Computed values

When unstrained Mg14Si5O24 (Pbam) is measured, the volume is 9.72 Å³/atom (diffraction).
Q: What does AM05 give for Mg₁₄Si₅O₂₄ (space group Pbam, no. 55) (+2% equibiaxial strain in (001))?
A: The volume is 10.3 Å³/atom.

Q: What does HSE06 give for CsCuAs (space group C2/m, no. 12) (-0.5% equibiaxial strain in (100))?
A: The volume is 31.9 Å³/atom.

Q: What does rev-vdW-DF2 give for Sr2Pb4O4BrCl3 (space group P1)?
A: The volume is 24.7 Å³/atom.

Task: estimate the r2SCAN-L result for Nb₃Ru₂Mo₄ (space group P3̄m1, no. 164).
Answer: volume 16.0 Å³/atom

Q: What does PBEsol give for CaP2S4 (space group I4/m)?
A: The volume is 22.3 Å³/atom.

In the lab, CoO (Fm-3m) shows a volume of 9.71 Å³/atom (diffraction).
Task: estimate the LDA result for CoO (space group F4̄3m, no. 216) (parallel spin alignment).
Answer: volume 9.8 Å³/atom

Task: estimate the PET-OMAD-S (machine-learned potential) result for Pb₂Sn₂MgCdTe₆ (space group C2, no. 5).
Answer: volume 30.3 Å³/atom

Q: What does PBEsol give for Rb₂MgCdF₆ (space group Fm3̄m, no. 225) (-2% equibiaxial strain in (001))?
A: The volume is 14.7 Å³/atom.

When unstrained Ba2GeSe4 (P21/m) is measured, the volume is 30.72 Å³/atom (diffraction).
Task: estimate the PBEsol result for Ba2GeSe4 (space group P21/m) (+3% biaxial strain in the (100) plane).
Answer: volume 30.6 Å³/atom

Task: estimate the PET-OMAD-S (machine-learned potential) result for NiAs-type BeTe (external pressure of 5 GPa).
Answer: volume 17.5 Å³/atom

Q: What does mBEEF give for RuFe₂ZnC (space group P4/mmm, no. 123) (+1.2% strain applied along the [001] axis)?
A: The volume is 11.6 Å³/atom.

Task: estimate the HSE06+D3(BJ) result for C₇H₄F₂Se (space group P2₁/m, no. 11).
Answer: volume 13.7 Å³/atom

Task: estimate the MACE-MPA-0 (machine-learned potential) result for ZrCoGe (space group P6₃/mmc, no. 194).
Answer: volume 15.8 Å³/atom

Task: estimate the PBEsol result for Cr3Si-type Mo₃Al (+0.75% equibiaxial strain in (111)).
Answer: volume 15.0 Å³/atom

When unstrained C4H12Br6O4Ta2 (P-1) is measured, the volume is 14.38 Å³/atom (100 K, diffraction).
Task: estimate the HSE06+D3 result for C₄H₁₂Br₆O₄Ta₂ (space group P1̄, no. 2) (-1.5% equibiaxial strain in (001)).
Answer: volume 15.0 Å³/atom

Task: estimate the MACE-MPA-0 (machine-learned potential) result for Ag3BiSe4 (space group Amm2).
Answer: volume 27.3 Å³/atom

Q: What does MEAM (force field) give for Mn₇Co (space group R3̄m, no. 166)?
A: The volume is 12.2 Å³/atom.

Task: estimate the rVV10 result for C₈H₄N₂Se₂ (space group P2₁/c, no. 14) (external pressure of 0.5 GPa).
Answer: volume 11.9 Å³/atom

Q: What does LDA give for CsCl-type SrTe (space group Pm3̄m, no. 221) (external pressure of 2 GPa)?
A: The volume is 30.1 Å³/atom.

Q: What does r2SCAN+rVV10 give for CdHg₄SeTe₄ (space group Imm2, no. 44) (-3% equibiaxial strain in (001))?
A: The volume is 32.8 Å³/atom.

Q: What does PET-MAD-S 1.6+D3(BJ) (machine-learned potential) give for Si2SSe3 (space group C2/m) (C2/m order with 50% unlike pairs)?
A: The volume is 27.4 Å³/atom.

Task: estimate the PBEsol result for Mg₂Be₂ZnTe₅ (space group R3m, no. 160).
Answer: volume 22.3 Å³/atom

Task: estimate the MACE-MPA-0 (machine-learned potential) result for AlB2-type NbB₂ (+3.6% equibiaxial strain in (101̄0)).
Answer: volume 10.0 Å³/atom

Q: What does SevenNet-0 (machine-learned potential) give for TaNbSi₃C₅ (space group P3m1, no. 156) (-1% strain applied along the [11̄00] axis)?
A: The volume is 11.8 Å³/atom.

As measured, KTaO3 (Pm-3m) has a volume of 12.69 Å³/atom (298 K, diffraction).
Q: What does HSE06 give for cubic perovskite KTaO₃?
A: The volume is 12.7 Å³/atom.

Task: estimate the PBEsol result for Pd₂Se (space group P6₃/mmc, no. 194).
Answer: volume 16.9 Å³/atom

Q: What does PBEsol give for BaBi₂Al₂O₇ (space group R32, no. 155) (-3% strain applied along the [0001] axis)?
A: The volume is 17.2 Å³/atom.

Q: What does r2SCAN give for W4Ge3Si5 (space group Cm) (+1.2% biaxial strain in the (010) plane)?
A: The volume is 14.3 Å³/atom.

Q: What does r2SCAN give for Sc₃As₂Se (space group P3̄m1, no. 164) (+1% strain applied along the [112̄0] axis)?
A: The volume is 20.7 Å³/atom.

Q: What does r2SCAN give for LuScTa₂O₈ (space group P2, no. 3) (+0.75% equibiaxial strain in (100))?
A: The volume is 12.2 Å³/atom.

Experiment gives NbS (P-6m2) a volume of 15.55 Å³/atom (diffraction).
Q: What does PET-MAD-S 1.6 (machine-learned potential) give for NbS (space group I4₁md, no. 109)?
A: The volume is 15.7 Å³/atom.

Task: estimate the PET-MAD-S 1.6+D3(BJ) (machine-learned potential) result for Mg₄ZnHgAs₄ (space group P3m1, no. 156) (-3% strain applied along the [0001] axis).
Answer: volume 20.1 Å³/atom